According to PBE0, YSbO4 (Cmmm) (at 7.5 GPa) has a calculated energy band gap of 3.9 eV.
At the r²SCAN level, trigonal Te (P3_221) shows a calculated energy band gap of 0.5 eV. In the lab, Te (P3221) shows a band gap of 0.33 eV.
According to HSE06@PBE, CdZn5S6 (P3m1) has a calculated energy band gap of 2.5 eV.
At the PBE+D3(BJ) level, LaAl4 (I4/mmm) shows a calculated energy band gap of 0.0 eV.
According to r²SCAN, Ni4GeSi (P-6m2) (at 9 GPa) has a calculated energy band gap of 0.0 eV.
According to r²SCAN+D3(BJ), trigonal Se (at p = 4.5 GPa) has a calculated energy band gap of 0.5 eV. In the lab, Se (P3121) at ambient pressure shows a band gap of 1.8 eV (298 K).
According to HSE06, SrFe2TiO6 (R3) has a calculated energy band gap of 3.2 eV.
At the HSE06 level, Sn2Si3Ge5 (I-4m2) shows a calculated energy band gap of 0.7 eV.